Calculated properties

* ZnAs (space group Pbca), at 4 GPa: DFT-PBEsol (remark: without LO-TO splitting) ω_max(Γ) 266 cm-1
* Pd4Se (space group P-421c, no. 114), +2.4% [001] uniaxial strain: DFT (r2SCAN) (remark: without LO-TO splitting) ω_max(Γ) 219 cm-1
* Au3CuTa4Zr4 (space group I4mm, no. 107): EAM (force field) (remark: doubtful: it relaxed to a cell whose proportions differ from the given one's by over 8%; without LO-TO splitting) ω_max(Γ) 178 cm-1
* NaCl-type strontium oxide, shear strain of +3.6% between the [001] and [110] directions: rigid-ion Morse (force field) (remark: without LO-TO splitting) ω_max(Γ) 303 cm-1 [measured: unstrained SrO (Fm-3m): highest zone-centre phonon = 224 cm⁻¹]
* LaPPd5 (space group P4/mmm, no. 123): DFT-PBEsol (remark: without LO-TO splitting) ω_max(Γ) 299 cm-1
* GaRuSc2 (space group P4/mmm, no. 123), pressurized to 1.5 GPa: hybrid DFT (HSE06) (remark: without LO-TO splitting) ω_max(Γ) 326 cm-1
* FrPtH (space group Cmcm): BEEF-vdW (remark: without LO-TO splitting) ω_max(Γ) 1561 cm-1
* Cu2Ta3 (space group I4/mmm, no. 139): HISS (remark: without LO-TO splitting) ω_max(Γ) 207 cm-1
* Hg7S2Se3Te2 (space group R3m, no. 160): DFT-PBEsol (remark: without LO-TO splitting) ω_max(Γ) 253 cm-1
* Ti3C (space group R-3c), on the lattice of Ti3O: MACE-MPA-0 (machine-learned potential) (remark: without LO-TO splitting) ω_max(Γ) 584 cm-1
* Ba2O6RuSr (space group I4/m, no. 87), ε_biax = -1.5% in the (001) plane: PET-OMat-S (machine-learned potential) (remark: not the ground state; without LO-TO splitting) ω_max(Γ) 704 cm-1
* Ga2LaLuZr (space group I-4m2, no. 119), pressurized to 2 GPa: hybrid DFT (HSE06) (remark: without LO-TO splitting) ω_max(Γ) 220 cm-1
* AuNiSn2 (space group P-3m1, no. 164): hybrid DFT (HSE06) (remark: without LO-TO splitting) ω_max(Γ) 219 cm-1
* WO3 (space group Pm-3m), +2.4% biaxial strain in the (111) plane: DFT-PBEsol (remark: without LO-TO splitting) ω_max(Γ) 576 cm-1
* ZrPtAg (space group I4mm), on the lattice of TiPtAg: hybrid DFT (HSE06) (remark: without LO-TO splitting) ω_max(Γ) 240 cm-1
* Sr2H4SeS3 (space group Cm), -3% uniaxial strain along [001]: rVV10 (remark: without LO-TO splitting) ω_max(Γ) 2576 cm-1
* MgCd2HgSe4 (space group P3m1): DFT (r2SCAN) (remark: without LO-TO splitting) ω_max(Γ) 289 cm-1
* CaCd2Hg2S5 (space group Imm2, no. 44): DFT (r2SCAN) (remark: without LO-TO splitting) ω_max(Γ) 323 cm-1
* GaSCl (space group P21/m): rVV10 (remark: without LO-TO splitting) ω_max(Γ) 412 cm-1
* Ge2Ta3Zr (space group I4mm, no. 107): DFT-PBEsol (remark: without LO-TO splitting) ω_max(Γ) 263 cm-1
* F6MgPb (space group Fm-3m, no. 225): DFT-PBEsol (remark: without LO-TO splitting) ω_max(Γ) 591 cm-1
* CSiSn (space group P-3m1, no. 164): HSE12s (remark: without LO-TO splitting) ω_max(Γ) 899 cm-1
* zinc-blende BP (space group F-43m): DFT (r2SCAN) (remark: without LO-TO splitting) ω_max(Γ) 820 cm-1 [measured: highest zone-centre phonon = 794 cm⁻¹ (zinc blende, 300 K, Raman scattering)]
* Cd5SSeTe3 (space group R3m, no. 160): MACE-MPA-0 (machine-learned potential) (remark: without LO-TO splitting) ω_max(Γ) 243 cm-1
* dipotassium disulfide (KS) (space group Immm, no. 71): DFT-PBEsol (remark: doubtful: it relaxed to a cell whose proportions differ from the given one's by over 8%; without LO-TO splitting) ω_max(Γ) 482 cm-1
* Lu2O2Te (space group P-3m1), on the lattice of Lu2O2Se: DFT (r2SCAN) (remark: without LO-TO splitting) ω_max(Γ) 530 cm-1
* zinc peroxide (ZnO2) (space group Pa-3, no. 205), ε_biax = -0.5% in the (110) plane: r2SCAN+D4 (remark: without LO-TO splitting) ω_max(Γ) 889 cm-1
* CuInNiTi (space group F-43m, no. 216): PET-OMat-S (machine-learned potential) (remark: without LO-TO splitting) ω_max(Γ) 218 cm-1
* AlPdRhZn (space group P4mm, no. 99), +1.5% [110] uniaxial strain: PET-MAD-S 1.6 (machine-learned potential) (remark: without LO-TO splitting) ω_max(Γ) 327 cm-1
* PtS6Zr2 (space group P-3m1, no. 164), +2% [1-100] uniaxial strain: rVV10 (remark: without LO-TO splitting) ω_max(Γ) 332 cm-1
* CV2 (space group P-3m1, no. 164), shear strain of +1.8% between the [0001] and [1-100] directions: DFT (LDA) (remark: without LO-TO splitting) ω_max(Γ) 717 cm-1
* AuCu4In (space group F-43m, no. 216): HSEsol (remark: without LO-TO splitting) ω_max(Γ) 313 cm-1